Calculated properties

1. tetragonal intermetallic Au$_{12}$CuIn$_{3}$ (P4/mmm), indium-site lead (site 1 of 2), sublattice concentration 1/6: r2SCAN unit-cell parameter a 4.193 Å, c 16.45 Å, average of the 12 shortest interatomic distances from the doping site 3.034 Å, change in average atomic volume 1.375 %
2. orthorhombic intermetallic Nb$_{5}$Au (Cmmm): r2SCAN unit-cell parameter a 4.660 Å, b lattice parameter 13.47 Å, c 3.390 Å, mass per unit volume 10.32 g/cm³, average nearest-neighbor distance 2.797 Å, shortest interatomic contact 2.770 Å
3. tetragonal intermetallic Fe$_{13}$Co$_{2}$Ni (P4/mmm), cobalt-site manganese (site 1 of 2), sublattice concentration 1/4: r2SCAN unit-cell parameter a 5.720 Å, c 5.700 Å, average of the 8 shortest interatomic distances from the doping site 2.525 Å, change in average atomic volume 0.904 %
4. tetragonal intermetallic La$_{3}$Al$_{2}$ (P4/mbm), aluminum-site gallium, 25% Ga-doped: r2SCAN unit-cell parameter a 8.100 Å, c 4.740 Å, change in average atomic volume -1.418 %
5. MgVO3 (Cmcm), Nb substituting for V, 1 in 8: r2SCAN unit-cell parameter a 5.267 Å, b lattice parameter 10.16 Å, c 5.254 Å, mean dopant–nearest-neighbour distance 1.774 Å, change in average atomic volume 1.427 %
6. orthorhombic silver orthothiophosphate (Ag$_{3}$PS$_{4}$) (Pmn2$_{1}$): r2SCAN unit-cell parameter a 7.617 Å, b lattice parameter 6.933 Å, c 6.455 Å, mass per unit volume 4.704 g/cm³, average nearest-neighbor distance 2.229 Å, average distance from S to the nearest atom 2.057 Å [experiment: a = 7.647, b = 6.858, c = 6.506 Å (diffraction, on the paper's own axes)]
7. tetragonal magnesium lanthanum silicide MgLa$_{2}$Si$_{2}$ (P4/mbm): r2SCAN unit-cell parameter a 7.539 Å, c 4.495 Å
8. LaFI2, Ba substituting for La in a sheet, 1 in 9: r2SCAN unit-cell parameter a 4.315 Å, thickness between the outermost atoms 4.588 Å, average of the 3 shortest interatomic distances from the doping site 2.656 Å, per-atom area change ΔA/A$_{0}$ 0.333 %
9. monoclinic SnSi$_{5}$Ge$_{6}$ (P2), germanium-site antimony (next to 3 Si and 1 Sn), sublattice concentration 1/12: r2SCAN unit-cell parameter a 5.715 Å, b lattice parameter 5.667 Å, c 8.935 Å, average of the 4 shortest interatomic distances from the doping site 2.639 Å, change in average atomic volume 2.196 %
10. orthorhombic hafnium zirconium vanadium nitride HfZrVN$_{3}$ (Imm2): r2SCAN unit-cell parameter a 3.195 Å, b lattice parameter 4.469 Å, c 9.408 Å, mass per unit volume 8.968 g/cm³, average nearest-neighbor distance 2.216 Å, shortest interatomic contact 2.190 Å
11. tetragonal intermetallic NbAu$_{6}$Ni (P4/mmm): r2SCAN unit-cell parameter a 4.089 Å, c 8.031 Å, mass per unit volume 16.49 g/cm³, average nearest-neighbor distance 2.843 Å, average distance from Ni to its 12 nearest neighbors 2.848 Å
12. tetragonal Al$_{5}$AsSb$_{4}$ (I$\bar{4}$), antimony-site tellurium, sublattice concentration 1/16: r2SCAN unit-cell parameter a 9.602 Å, c 6.078 Å, average of the 4 shortest interatomic distances from the doping site 2.760 Å, change in average atomic volume 0.033 %
13. rhombohedral silver lead manganese chloride Ag$_{2}$PbMnCl$_{6}$ (R$\bar{3}$): HSE06 unit-cell parameter a 6.845 Å, c 19.71 Å, mass per unit volume 4.302 g/cm³, average nearest-neighbor distance 2.607 Å, shortest interatomic contact 2.556 Å
14. Ti2TaMn (P4/mmm), Mo substituting for Ti, 1 in 16: r2SCAN unit-cell parameter a 2.991 Å, c 6.836 Å, average of the 13 shortest interatomic distances from the doping site 2.814 Å, change in average atomic volume -0.278 %
15. monoclinic intermetallic TiNb$_{10}$ (C2/m): r2SCAN unit-cell parameter a 13.56 Å, b lattice parameter 4.702 Å, c 7.126 Å
16. trigonal WMo$_{3}$Se$_{3}$Te$_{5}$ (P3m1), selenium-site antimony (site 2 of 3), sublattice concentration 1/9: rev-vdW-DF2 unit-cell parameter a 3.466 Å, c 27.11 Å, average of the 3 shortest interatomic distances from the doping site 2.746 Å, change in average atomic volume 0.088 %
17. CuInCr4Se8 (I-4m2): PBEsol unit-cell parameter a 7.425 Å, c 10.50 Å
18. trigonal Sn$_{5}$Ge$_{5}$Si$_{2}$ (P3m1), germanium-site carbon (site 1 of 5), sublattice concentration 1/15: r2SCAN unit-cell parameter a 4.188 Å, c 20.86 Å, average of the 4 shortest interatomic distances from the doping site 2.253 Å, change in average atomic volume -3.144 %
19. monoclinic rhodium silver telluride RhAgTe$_{4}$ (P2/m), silver-site copper, sublattice concentration 1/4: r2SCAN unit-cell parameter a 5.329 Å, b lattice parameter 4.063 Å, c 7.428 Å, average of the 6 shortest interatomic distances from the doping site 2.781 Å, change in average atomic volume -1.171 %
20. trigonal TaMoS$_{2}$Se$_{2}$ (P3m1), selenium-site iodine (site 1 of 4), sublattice concentration 1/12: r2SCAN+D3(BJ) unit-cell parameter a 3.324 Å, c 25.15 Å, average of the 3 shortest interatomic distances from the doping site 2.761 Å, change in average atomic volume 0.445 %
21. La3VAlS7 (P63): r2SCAN (remark: not the ground state) unit-cell parameter a 10.12 Å, c 6.245 Å
22. montroydite (HgO) (Pnma): r2SCAN+D3(BJ) unit-cell parameter a 6.687 Å, b lattice parameter 5.492 Å, c 3.535 Å, mass per unit volume 11.08 g/cm³, average nearest-neighbor distance 2.057 Å, average distance from Hg to its 2 nearest neighbors 2.060 Å [experiment: a = 6.612, b = 5.52, c = 3.521 Å (on the paper's own axes), density 11.14 g/cm³ (293 K, red form)]
23. tetragonal intermetallic Y$_{5}$Zn$_{2}$Bi (I4/mcm), zinc-site palladium, sublattice concentration 1/8: r2SCAN unit-cell parameter a 8.118 Å, c 13.01 Å, average of the 9 shortest interatomic distances from the doping site 3.014 Å, change in average atomic volume -0.166 %
24. monoclinic Ti$_{2}$Si$_{3}$Nb$_{2}$C$_{7}$ (Cm), niobium-site molybdenum (site 2 of 2), sublattice concentration 1/6: r2SCAN unit-cell parameter a 5.583 Å, b lattice parameter 3.223 Å, c 19.05 Å, average of the 4 shortest interatomic distances from the doping site 2.036 Å, change in average atomic volume -0.597 %